Calculated properties

Compound & Symmetry & Case & measured & Theory & Remark & Volume per atom [Å³ per atom] \\
\hline
AsIrNi & No. 129 & - & - & PET-OMat-S (machine-learned potential) & - & 14 \\
AsCl₃ & No. 19 & - & - & r2SCAN+D3(BJ) & - & 28 \\
Sn & No. 194 & - & Sn (I41/amd): volume = 27.06 Å³/atom (298 K, diffraction) & DFT-r2SCAN & - & 35 \\
NiPtSi₂ & No. 31 & under an applied pressure of 3 GPa & - & DFT-PBE & - & 14 \\
SnSi11 & C222 & at 12 GPa & - & DFT-PBEsol & - & 15 \\
Ga₂PSb & No. 160 & (0001)-plane biaxial strain: -3% & - & DFT-r2SCAN & - & 23 \\
Ge₂Ni₅Si₃ & No. 12 & - & - & DFT-r2SCAN & - & 13 \\
CoGa₂Ru & No. 123 & under an applied pressure of 6 GPa & - & DFT-PBE & - & 13 \\
Ni6MgAlC2 & P4/mmm & at 10 GPa & - & AM05 & - & 10 \\
Si₈Ti₃Zr & No. 25 & - & - & PET-OMAD-S (machine-learned potential) & - & 15 \\
CuNiPdSn & No. 216 & - & - & DFT-PBEsol & - & 14 \\
CdS₃Se₃Zn₅ & No. 8 & - & - & Stillinger-Weber (force field) & - & 22 \\
NbSi3C4 & P3m1 & - & - & rev-vdW-DF2 & - & 11 \\
CsI₃Mn & No. 194 & (0001)-plane biaxial strain: +1% & unstrained CsI3Mn (P63/mmc): volume = 40.42 Å³/atom (diffraction) & MACE-MPA-0 (machine-learned potential) & - & 44 \\
Ge₄Si₃Zr & No. 6 & - & - & DFT-PBE & - & 20 \\
CrMo₂N₄W & No. 156 & - & - & PET-OMat-S (machine-learned potential) & - & 10 \\
CdS₄Sn₃ & No. 166 & -1.5% uniaxial strain parallel to [0001] & - & PET-MAD-S 1.6 (machine-learned potential) & - & 23 \\
CoIr & No. 166 & +2.4% uniaxial strain parallel to [11-20] & - & DFT (LDA) & - & 12 \\
CeVO4 & I41/amd & +1.6% biaxial strain in the (100) plane & unstrained CeVO4 (I41/amd): volume = 14.73 Å³/atom (diffraction) & DFT-r2SCAN & - & 15 \\
Al₂Cu & No. 164 & (11-20)-plane biaxial strain: +3% & unstrained Al2Cu (I4/mcm): volume = 14.96 Å³/atom (diffraction) & EAM (force field) & doubtful: it relaxed to a cell whose proportions differ from the given one's by over 8% & 16 \\
CaFeNdO₄ & No. 36 & - & - & PBE+U & - & 13 \\
Ba2GaTaO6 & P4/mmm & - & - & PET-OMat-S (machine-learned potential) & - & 14 \\
GeNi₄Si₃ & No. 6 & - & - & DFT-PBE & - & 13 \\
Mn₂O₇Ta₂ & No. 227 & (001)-plane biaxial strain: +1.6% & - & SevenNet-l3i5 (machine-learned potential) & not the ground state & 13 \\
MoO₄Sn & No. 65 & (001)-plane biaxial strain: +1% & - & MACE-MPA-0 (machine-learned potential) & - & 12 \\
GeSi2 & Cm & +1% uniaxial strain along [100] & - & GFN1-xTB (tight binding) & - & 23 \\
FeGeSi & No. 69 & (001)-plane biaxial strain: +1.5% & - & DFT-PBEsol & - & 13 \\
CSiTa₂ & No. 166 & - & - & PET-OMAD-S (machine-learned potential) & - & 14 \\
CuAu-ordered CuInSe₂ & - & (001)-plane biaxial strain: -2% & unstrained CuInSe2 (I-42d): volume = 24.26 Å³/atom (diffraction) & DFT-PBEsol & - & 24 \\
HfSi₂Ti₂ & No. 139 & - & - & PET-OMat-S (machine-learned potential) & - & 17 \\
AsIn₅P₄ & No. 160 & - & - & DFT (LDA) & - & 26 \\
BN₂Sc & No. 166 & - & - & SevenNet-0 (machine-learned potential) & - & 8 \\